According to r²SCAN, orthorhombic Y2TiO5 (Pnma) has an energy of the cheapest swap of two unlike atoms of 2.92 eV.

According to r2SCAN+U, a neutral Ni vacancy in MnNiAg₂O₄ (No. 10) has a change of the net moment by a vacancy of 4 μB.

According to r²SCAN, interstitial N in Cu7Ge (Fm-3m) has a binding energy of one added N atom of -2.14 eV, a volume that one added N atom takes up of 9.9 Å³ and a change of the cell's net moment with one N atom added of 0.00 μB.

According to HSE, Na2ZnGeS4 (I-4) has a theoretical band gap of 3.65 eV.

At the GGA-PBEsol level, AlMg₄Sc₃ (No. 71) shows a density of 2.50 g/cm³, an energy above competing phases of 29 meV/atom and a states at Fermi level of 0.72 per eV per atom.

According to HSE, In₃Bi₂S₇ (No. 36) has a theoretical band gap of 0.00 eV.

At the r²SCAN level, a (101̄1)-oriented surface of alpha-hafnium shows a work function of 3.94 eV. In the lab, Hf (P63/mmc) shows a work function of 3.9 eV (commercially pure, 0.2-3% Zr).

According to GGA-PBEsol, Sr3AlAs3 (Cmce) has a net moment of 0.00 μB/atom.

According to r²SCAN, TlAu₄Sc₅ (No. 166) has a volume of 20.1 Å³/atom.

According to r²SCAN, monoclinic strontium chromate has a volume of 14.3 Å³/atom. In the lab, SrCrO4 (P21/c) shows a volume of 14.26 Å³/atom (diffraction).

According to r²SCAN, GdTiSbO6 (P312) (remark: the magnetic order is undecided) has a largest atomic moment of 6.88 μB, a magnetisation of 0.71 T and a lead of parallel spins over the best other order of 0.0 meV per magnetic atom.

According to the study of a defect (r2SCAN+rVV10, against HSE06's band edges), the Mg interstitial in ordered CdTe₀.₂Se₀.₈ (No. 156) has a defect's formation energy in mid-gap, under the growth that favours it of 1.27 eV and an interstitial's formation energy in mid-gap, from its element of -0.23 eV.

According to r2SCAN+rVV10, a (11̄1)-oriented surface of Al₈In₃MoSb₁₂ (No. 1) has a surface energy of 0.77 J/m2.

According to r2SCANh, CrSi (P213) has a density of 5.33 g/cm³ and an energy above competing phases of 84 meV/atom. In the lab, CrSi (P213) shows a density of 5.38 g/cm³ (B20).

According to rev-vdW-DF2, a (112̄1)-oriented surface of SbTe₂ (No. 164) has a surface energy of 0.33 J/m2.

According to derived from HSE06, and from the study of doping limits (r2SCAN, against HSE06's band edges), GaInAsP (No. 160) has a span between the two doping limits of 2.42 eV.